Calculated properties

r2SCAN meta-GGA predicts that NaLi3Ru4O8 (C2/m, #12) has a cell volume per atom of 9.0 A^3/atom.

DFT-LDA predicts that barium tin oxide (R-3c, #167) has a cell volume per atom of 13.9 A^3/atom. In the lab, BaSnO3 (Pm-3m) shows a volume of 13.87 Å³/atom (diffraction).

PET-OMat-S (machine-learned potential) gives BaSrMg10Ni4 (C2/m, #12) a cell volume per atom of 22.2 A^3/atom.

r2SCAN meta-GGA predicts that CoCrP2 (Pmc2_1, #26) has a cell volume per atom of 11.9 A^3/atom.

SevenNet-0 (machine-learned potential) gives La2AgAs2O (C2/m, #12) (remark: doubtful: it relaxed to a cell whose proportions differ from the given one's by over 8%) a cell volume per atom of 23.2 A^3/atom.

HSE06 hybrid DFT gives Sr2InGa3S8 (P222, #16) a cell volume per atom of 24.4 A^3/atom.

r2SCAN meta-GGA predicts that NbIr (Pnma, #62) has a cell volume per atom of 16.2 A^3/atom. In experiments on NbIr (P4/mmm), the volume is 15.66 Å³/atom (diffraction).

DFT (PBEsol) predicts that PrCo2Si2 (I4/mmm, #139) has a cell volume per atom of 14.7 A^3/atom.

r2SCAN meta-GGA gives La3Pt3Ge (P-1, #2) a cell volume per atom of 24.0 A^3/atom.

HSE06 hybrid DFT gives KClF6 (R-3, #148) a cell volume per atom of 15.0 A^3/atom.

rVV10 gives TaNb2Se6H3 (Cm, #8) a cell volume per atom of 17.4 A^3/atom.

r2SCAN meta-GGA gives LiCu2AgZrSe4 (P-42m) a cell volume per atom of 23.1 A^3/atom.

r2SCAN meta-GGA gives CsVMo2O8 (P-3m1, #164) a cell volume per atom of 18.8 A^3/atom. In the lab, it shows a volume of 18.45 Å³/atom (diffraction).

DFT (PBEsol) predicts that Sc5S6 (C2/m, #12) has a cell volume per atom of 18.3 A^3/atom.

DFT (PBEsol) gives Tl5Br4I (C2/m, #12) a cell volume per atom of 36.2 A^3/atom.

rVV10 gives HfTe2Se (Pm) a cell volume per atom of 28.6 A^3/atom.

mBEEF predicts that Zn2SeO3 (Pn-3m) has a cell volume per atom of 12.5 A^3/atom.

MACE-MPA-0 (machine-learned potential) predicts that lithium superoxide (Pa-3, #205) has a cell volume per atom of 9.8 A^3/atom. Measurements on LiO2 (Fm-3m) find a volume of 8.59 Å³/atom (diffraction).

r2SCAN meta-GGA gives CsSr2O6I (R3, #146) a cell volume per atom of 18.1 A^3/atom.

r2SCAN meta-GGA predicts that Ti5Co4Cu (P4/mmm, #123) has a cell volume per atom of 13.6 A^3/atom.

PET-OMat-S (machine-learned potential) predicts that LiBa2AlS4 (P2_1/m, #11) has a cell volume per atom of 25.4 A^3/atom.

r2SCAN meta-GGA gives YSc2InN (P4/mmm, #123) a cell volume per atom of 19.3 A^3/atom.

PET-OMAD-S (machine-learned potential) predicts that SrAg2AlSe4 (I222) has a cell volume per atom of 23.8 A^3/atom.

DFT (PBEsol) gives W3SiGe5 (C2) a cell volume per atom of 14.7 A^3/atom.